DFT results

* Ge6SSe2Te3 (space group No. 12): vdW-DF-cx volume 24.4 Å³ per atom
* Cd3Hg2Te5 (space group R3m), at 1 GPa: DFT (r2SCAN) volume 34.6 Å³ per atom
* half-Heusler TiCoSb (space group F-43m), -3% biaxial strain in the (111) plane: PET-OMAD-S (machine-learned potential) volume 15.9 Å³ per atom
* NbN (space group No. 109): DFT (r2SCAN) volume 10.9 Å³ per atom [observed: NbN (Fm-3m): volume = 10.47 Å³/atom (diffraction)]
* Cu2GaAlO4 (space group No. 164), +2.4% equibiaxial strain in (0001): SevenNet-l3i5 (machine-learned potential) volume 11.2 Å³ per atom
* YTaBr7F (space group No. 1): optB88-vdW volume 30.7 Å³ per atom
* Li8VO6 (space group No. 148): DFT (PBEsol) volume 8.1 Å³ per atom
* La2FeAlO6 (space group No. 123), under 10 GPa pressure: CHGNet 0.3.0 (machine-learned potential) volume 11.1 Å³ per atom
* Sn3SiO8 (space group No. 65): rigid-ion Morse (force field) volume 11.0 Å³ per atom
* pyrite-type PdSe2: PET-MAD-S 1.6 (machine-learned potential) volume 20.5 Å³ per atom [observed: PdSe2 (Pbca): volume = 21.20 Å³/atom (diffraction)]
* wurtzite CdSe (space group P63mc), +2% uniaxial strain along [0001]: DFT (PBE) volume 30.2 Å³ per atom [observed: unstrained CdSe (P63mc): volume = 28.05 Å³/atom (diffraction)]
* FePtNi2 (space group No. 47), +1.6% equibiaxial strain in (001): MACE-MPA-0 (machine-learned potential) volume 12.8 Å³ per atom
* MoIrGe (space group No. 129): DFT (PBE) volume 16.0 Å³ per atom
* In4AlN3Sb2 (space group No. 160): revPBE volume 21.1 Å³ per atom
* Al3B5N8 (space group Pmm2): rev-vdW-DF2 volume 10.3 Å³ per atom
* Cd2MgSe3 (space group P3m1): PET-OMAD-S (machine-learned potential) volume 27.5 Å³ per atom